Calculated properties

OFR2 run on inverse Heusler Fe2CoGe finished: net magnetic moment μ = 1.29 Bohr magnetons per atom; vs lab value: saturation moment per atom 1.35 μB (polycrystal, 5 K, SQUID magnetometry at 5 T)
DFT-HSE06 run on CaMgPb2P4 (#82), SL with (m, n) = (3, 3) finished: computed bandgap energy = 1.20 eV
DFT (LDA) run on RuCo (#51) finished: density of states within about 0.4 eV of the Fermi energy = 1.358 states/eV per atom, degree of spin polarisation around EF = 4.78 %, largest local spin magnetic moment μ_spin = 0.394 μ_B
MACE-MPA-0 (machine-learned potential) run on TaTiCo2Pt2Al2 (#10), SL with (m, n) = (2, 2) finished: cell volume per atom = 14.1 A^3/atom